Calculated properties

[r²SCAN] CuCdMnSe6 [Pc]: formation energy = -0.28 eV atom⁻¹
[r²SCAN+rVV10] ordered Rb0.25K0.75Br [No. 221]: cell volume per atom = 36.4 Å³ per atom
[PBE] hexagonal sodium phosphide [No. 194]: mass density = 1.75 g/cm^3, cohesive energy = 2.04 eV atom⁻¹; vs measured: density = 1.74 g/cm³ (hexagonal, calculated density)
[PBE] copper indium bromide CuInBr4 [No. 82]: formation energy = -0.65 eV atom⁻¹
[r²SCAN] Hf(AsO4)Cl [No. 12]: mass density = 6.02 g/cm^3, formation energy ΔE_cp relative to the most competing phases = 26 meV atom⁻¹, cohesive energy = 5.37 eV atom⁻¹
[PBEsol] copper germanium selenide [No. 1]: cell volume per atom = 21.1 Å³ per atom; vs measured: Cu2GeSe3 (Cc): volume = 21.48 Å³/atom (293 K, diffraction)
[PBE] LiSbF6 [P42/m]: net magnetization = 0.00 μB/atom
[HSE06] RbInH4 [I41/a]: theoretical E_g (direct) = 5.47 eV
[r²SCAN+rVV10] nickel aluminum oxide NiAlO3 [No. 146]: cell volume per atom = 8.7 Å³ per atom
[r²SCAN] Bi2Mn2Se5 [P-3m1]: net magnetization = 0.00 μB/atom
[r²SCAN+rVV10] potassium thallium lead sulfide KTlPb2S3 [No. 5]: theoretical E_g (direct) = 1.26 eV
[r²SCAN+rVV10] NaLuSi2O4(OH)4 [No. 1]: mass density = 4.41 g/cm^3, formation energy ΔE_cp relative to the most competing phases = 32 meV atom⁻¹